First-principles data

1. rhombohedral PdFe<sub>3</sub> in R-3m, rhombohedral: EAM (force field) mean atomic volume 12.7 A^3/atom [lab value: PdFe3 (Pm-3m): volume = 13.91 Å³/atom (diffraction)]
2. orthorhombic AlB<sub>3</sub>N<sub>4</sub> in Pmm2, orthorhombic, at 3 GPa: vdW-DF-C09 (remark: doubtful) directionally averaged hole effective mass (harmonic mean) 1.173 m_e
3. tetragonal CrAu<sub>4</sub> in I4/m, tetragonal, spins ferromagnetic: DFT (PBEsol) (remark: doubtful: it includes the strain energy of another functional's geometry) formation energy from the elements 0.07 eV per atom
4. cubic ordered Ge<sub>0.125</sub>Si<sub>0.875</sub> in P-43m, cubic, -2.25% biaxial strain in the (001) plane, other dimensions held: DFT (PBE) (remark: without LO-TO splitting) top zone-centre optical mode 521 cm-1
5. trigonal Ga<sub>2</sub>ScN<sub>3</sub> in P3m1, trigonal: DFT (PBEsol) frequency of the lowest Γ-point optical mode (negative values denote imaginary frequencies) 97.69 cm-1, average ε<sub>∞</sub> 6.514
6. orthorhombic Cs<sub>2</sub>MnTe<sub>2</sub> in Ibam, orthorhombic, -4.5% uniaxial strain along [010]: HSE06 hybrid DFT theoretical band gap E<sub>g</sub> 2.65 eV
7. tetragonal Li<sub>2</sub>SrGeS<sub>4</sub> in I-42m, tetragonal, +1.6% biaxial strain in the (001) plane, other dimensions held: GLLB-SC effective mass of electrons 0.49 m_e
8. hexagonal BN in P-6m2, hexagonal, +1.5% biaxial strain in the (0001) plane: DFT-LDA strain energy 13.17 meV per atom, average in-plane stress (tensile positive) 16.17 GPa
9. Li2GaAlTe4 in I-4: PET-MAD-S 1.6 (machine-learned potential) mean atomic volume 30.0 A^3/atom
10. monoclinic Tl<sub>3</sub>Cu<sub>5</sub>O<sub>4</sub> in Cm, monoclinic: PBE+D3(BJ) directionally averaged hole effective mass (harmonic mean) 0.521 m_e
11. monoclinic Al<sub>6</sub>As<sub>2</sub>PSb<sub>3</sub> in Cm, monoclinic, +1.5% shear strain between [100] and [010]: HSE06@PBE theoretical band gap E<sub>g</sub> 1.02 eV
12. orthorhombic AgBS<sub>2</sub> in Pmc2<sub>1</sub>, orthorhombic: optB88-vdW mean atomic volume 19.8 A^3/atom
13. tetragonal Pb<sub>2</sub>ZnF<sub>6</sub> in I4/mmm, tetragonal: DFT-LDA theoretical band gap E<sub>g</sub> 3.42 eV
14. cubic Ni<sub>2</sub>VSb in Fm-3m, cubic, on the lattice of Ni2MnSb: DFT (PBE) magnetic moment per atom 0.41 μ_B/atom
15. cubic PbHfMoO<sub>6</sub> in F-43m, cubic: DFT (PBE) (remark: without LO-TO splitting) top zone-centre optical mode 884 cm-1
16. monoclinic BeCd<sub>2</sub>HgS<sub>4</sub> in Pm, monoclinic: revPBE mean atomic volume 23.5 A^3/atom